Calculated properties

rock-salt LuSe (1 1 0) (Fm-3m), film 11.9 angstroms in thickness by PBE+D4 -> electronic density of states near the Fermi level (within about 0.2 eV) 0.540 states/eV per atom
zinc-blende CdS by RPBE+D3 -> volume per atom 25.4 Å³/atom; vs experimental value: volume 24.81 Å³/atom (diffraction)
rhombohedral ZnSiN2 (11-20) (R3m), film 9.2 angstroms in thickness by AM05 -> VBM depth below vacuum 5.37 eV
Ta2Nb5WC2N6 (I4mm) by revTPSS (remark: doubtful: it includes the strain energy of another functional's geometry) -> heat of formation -0.81 eV atom⁻¹
MnS2 (Pa-3), (001) surface, 5.4 Å film by r2SCAN -> maximum site-projected spin moment 3.126 μ_B
rhombohedral TiSiC2 (R3m), boron on the carbon site (next to 1 Si and 3 Ti), 1 in every 14 substituted by PBEsol -> energy of substitution 2.33 eV
trigonal ordered HfS0.5Se1.5 (P3m1), neutral selenium-on-sulfur antisite, -2% biaxial (0001) strain, 24-atom supercell, elemental reference states by PBE (remark: doubtful: it includes the strain energy of another functional's geometry) -> energy of formation 0.47 eV
fluorite-type Al2Cu by LDA -> electronic density of states near the Fermi level (within about 0.4 eV) 0.274 states/eV per atom
cubic Pd12In3Pb (Im-3m) by r2SCAN -> energy of mixing ΔE_mix (reference states: Pd3In and Pd3Pb, both in space group Pm-3m) 4.507 meV per atom
trigonal Sn5SiGe6 (P3m1), antimony on the germanium site (site 1 of 6), 16.7% Sb substitution by PBEsol -> cell parameter a 4.303 Å, lattice constant c 21.34 Å, average distance from the dopant site to its 4 nearest neighbors 2.786 Å, change in average atomic volume 4.644 %
tetragonal HfZrGeTiO8 (I-4), niobium on the hafnium site, 1 in every 4 substituted by HSEsol -> computed largest energy gap near the Fermi level 2.883 eV, computed ε(lowest unoccupied) − ε(highest occupied) 1.890 eV, net spin magnetisation per cell 1 μ_B, maximum site-projected spin moment 0.552 μ_B
monoclinic CoNiCu (C2/m) by PET-OMat-S (machine-learned potential) -> volume per atom 11.1 Å³/atom
MgZn2O3 (Cm), Cu substituting for Mg (site 2 of 2), 1 in 6 by LDA -> cell parameter a 11.66 Å, b lattice parameter 3.217 Å, lattice constant c 7.558 Å, average distance from the dopant site to its 4 nearest neighbors 1.958 Å, change in average atomic volume -0.190 %
orthorhombic Sn2GeSiO8 (Cmm2), niobium on the tin site (site 2 of 2), 1 in every 8 substituted by PBEsol -> cell parameter a 6.393 Å, b lattice parameter 6.417 Å, lattice constant c 6.029 Å, average distance from the dopant site to its 6 nearest neighbors 2.029 Å, change in average atomic volume -0.089 %
triclinic ordered GeSe1.5S0.5 (P1) by LDA (remark: doubtful: it includes the strain energy of another functional's geometry) -> energy of mixing ΔE_mix (reference states: GeSe2 and GeS2, both in space group Fdd2) -1.602 meV per atom
layered LiRhO2 (R-3m) by PBE -> maximum zone-centre phonon frequency ω_max of the modelled cell 518.8 cm⁻¹